formula  symmetry  system  expt.  theory  remark  result
GeSb2Te4  -  sheet, both in-plane lattice constants changed by +0.75%  -  MS2  doubtful  electron affinity (EA) 4.25 eV
RuIr3O8  Cmmm  -  -  SCAN  -  D(E) averaged from about 0.4 eV below to about 0.4 eV above E_F 0.443 states/eV per atom
AuAg7InSb  Pm  -  -  DFT (PBEsol)  -  mean distance between the antimony site and the 12 closest atoms 3.212 Å
Mo2C  Pbcn  at 7.5 GPa  -  CHGNet 0.3.0 (machine-learned potential)  -  atomic volume 12.3 Å^3/atom
GeS  -  sheet, -0.5% biaxial strain in its plane  -  DFT (PBE)  -  ionisation energy 4.99 eV
cubic SrTiO3  Pm-3m  -  band gap = 3.2 eV (bulk)  HSE06 hybrid DFT  -  calculated band gap E_g 3.13 eV
ZrTiSe4  P2/m  +1.5% biaxial strain in the (100) plane  unstrained ZrTiSe4 (P2/m): volume = 23.13 Å³/atom (diffraction)  DFT-LDA  -  atomic volume 22.4 Å^3/atom
LiC  Immm  biaxial ε_∥ = -0.75%, (100) plane  -  DFT (PBE)  -  calculated minimum direct band gap 3.592 eV
ZrN  P63/mmc  -1.5% biaxial strain in the (11-20) plane  -  r2SCAN meta-GGA  -  lowest ω_opt(Γ) (< 0 if imaginary) 184.1 cm-1
GeSi15  Amm2  ε_biax = +1.5% in the (010) plane, all other strains zero  -  DFT (PBEsol)  -  reciprocal of the direction-averaged inverse hole effective mass 0.210 m_e; strain energy 6.395 meV atom⁻¹; average in-plane stress (tensile positive) 3.255 GPa
C15 CaPt2  -  -  -  r2SCAN meta-GGA  -  bulk modulus B 149 GPa
TmLa  P-6m2  -  -  MACE-MPA-0 (machine-learned potential)  -  lowest ω_opt(Γ) (< 0 if imaginary) 46.45 cm-1
InGa4AlN6  R3  -  -  r2SCAN+D4  -  calculated minimum direct band gap 2.203 eV
TiGeSiO6  P2  -  -  rSCAN  -  reciprocal of the direction-averaged inverse hole effective mass 2.520 m_e
lithium niobate-type ZnGeO3  -  biaxial ε_∥ = +1%, (10-10) plane  -  GLLB-SC  -  reciprocal of the direction-averaged inverse hole effective mass 2.950 m_e
Hf2SnSiO8  I-4m2  +1.2% [110] uniaxial strain  -  r2SCAN meta-GGA  -  strain energy 0.738 meV atom⁻¹; uniaxial tensile stress (negative in compression) 1.673 GPa
cubic SrHfO3  Pm-3m  -  SrHfO3 (orthorhombic perovskite, Pnma): longitudinal speed of sound = 6118 m/s, or 6.118 km/s (ceramic, 298 K, 91% dense, ultrasonic pulse-echo), transverse speed of sound = 3531 m/s (ceramic, 298 K, 91% dense, ultrasonic pulse-echo), Debye temperature = 490 K (ceramic, from elastic constants, 91% dense, ultrasonic pulse-echo)  MACE-MPA-0 (machine-learned potential)  -  polycrystalline longitudinal elastic wave velocity v_l 6.344 km/s; transverse acoustic velocity v_T in polycrystalline form 3.669 km/s; Debye temperature from elastic constants 500.8 K
WPtS2Se2  C2/m  -  -  r2SCAN+rVV10  -  unit-cell edge length a 12.56 Å; length of lattice vector b 3.484 Å; length of lattice vector c 6.315 Å; crystal density 8.069 g/cc; average nearest-neighbor distance 2.441 Å; lattice parameter β (conventional cell) 116.5 deg
CsCl-type LiAg  Pm-3m  -2% [110] uniaxial strain  -  vdW-DF-C09  without LO-TO splitting  highest phonon wavenumber at q = 0 (without LO–TO splitting) 372 cm-1
Hg2MgSeTe2  I-4m2  -  -  DFT (PBEsol)  -  enthalpy of formation -0.37 eV per atom
WMoS4  P-6m2  biaxial ε_∥ = +1%, (0001) plane  -  PBE+D3(BJ)  -  reciprocal of the direction-averaged inverse hole effective mass 0.636 m_e; strain energy 3.109 meV atom⁻¹; average in-plane stress (tensile positive) 2.820 GPa
In2GaNAs2  Cm  -  -  PET-OMat-S (machine-learned potential)  -  G_VRH 33.49 GPa; polycrystalline Young's modulus (Hill) 86.29 GPa; ν_VRH 0.288; empirically predicted hardness H_V 5.057 GPa; polycrystalline longitudinal elastic wave velocity v_l 4.436 km/s; transverse acoustic velocity v_T in polycrystalline form 2.420 km/s
GaAl  P-3m1  biaxial ε_∥ = +2.4%, (0001) plane  -  DFT (PBE)  -  D(E) averaged from about 0.2 eV below to about 0.2 eV above E_F 0.391 states/eV per atom; average in-plane stress (tensile positive) 2.286 GPa
body-centered cubic Ta  -  -  -  r2SCAN+rVV10  -  D(E) averaged from about 0.2 eV below to about 0.2 eV above E_F 1.246 states/eV per atom; mean magnitude of the group velocity on the Fermi surface 6.221 10⁵ m/s